DFT results

Nb$_{7}$Pd$_{14}$PtAu$_{5}$ (space group Cm, monoclinic) was studied in DFT-r2SCAN, where its density equals 12.81 g cm⁻³, its energy above the convex hull of competing phases equals 69 meV atom⁻¹, its cohesive energy equals 4.98 eV atom⁻¹ and its total DOS at the Fermi energy equals 0.59 per eV per atom.

Within DFT-r2SCAN, LaCoAl (space group P4/nmm, tetragonal) is found to have a calculated energy gap of 0.0 eV.

AlMoO$_{3}$ (space group R$\bar{3}$, rhombohedral) was studied in r2SCAN+U, where its density equals 5.59 g cm⁻³ and its energy above the convex hull of competing phases equals 20 meV atom⁻¹.

Within r2SCAN+rVV10, the (001) surface of BaSrC3 (space group P-1) is found to have a specific surface energy of 0.8 J/m².

BiRuS (space group P2$_{1}$/c, monoclinic) was studied in the study of doping limits (r2SCAN, against HSE06's band edges), where its p-type pinning energy relative to the VBM equals -0.45 eV and its CBM energy minus n-type Fermi-level pinning energy equals -0.83 eV.

Within DFT-r2SCAN, the HfTaN$_{3}$ (01$\bar{1}$2) surface (space group R$\bar{3}$, rhombohedral) is found to have a specific surface energy of 1.6 J/m².

Ba1 K1 Nb5 O9 (space group P4mm, #99) was studied in DFT-r2SCAN, where its calculated energy gap equals 0.0 eV.

Within r2SCAN+rVV10, TiTaN3 (space group C2/m) is found to have a ΔH$_{f}$ of -1.4 eV atom⁻¹.

Within r2SCAN+rVV10, the NaAgMgSnO$_{4}$ (302) surface (space group P2$_{1}$/c, monoclinic) is found to have a specific surface energy of 1.1 J/m².

ZnO (space group F-43m) was studied in DFT-r2SCAN, where its atomic volume equals 12 Å³ per atom. Measurements on ZnO (P63mc) find a volume of 11.90 Å³/atom (298 K, diffraction).

Within DFT-r2SCAN, Sc$_{5}$Th$_{2}$Zr$_{3}$C$_{2}$N$_{8}$ (space group Cm, monoclinic) is found to have a total magnetic moment per atom of 0.0 μB/atom.

Cu$_{16}$CdGa$_{15}$Se$_{16}$S$_{15}$At (space group P1, triclinic) was studied in r2SCANh, where its ΔH$_{f}$ equals -0.7 eV atom⁻¹.